DFT results

When Li in Im-3m is calculated with r2SCAN+rVV10, the average volume per atom is 21.0 Å³ per atom. When it is measured, the volume is 21.05 Å³/atom (20 K, diffraction).
When spinel Na2WO4 is calculated with B3LYP, the theoretical energy band gap is 6.98 eV.
We ran PBE+D3 on B12 Zr1 in Fm-3m and found that its cell parameter a is 7.344 Å. As measured, it has a = 7.408 Å.
We ran BLYP on Mo2 S3 in P21/m and found that its average volume per atom is 18.1 Å³ per atom. In the lab, it shows a volume of 16.48 Å³/atom (diffraction).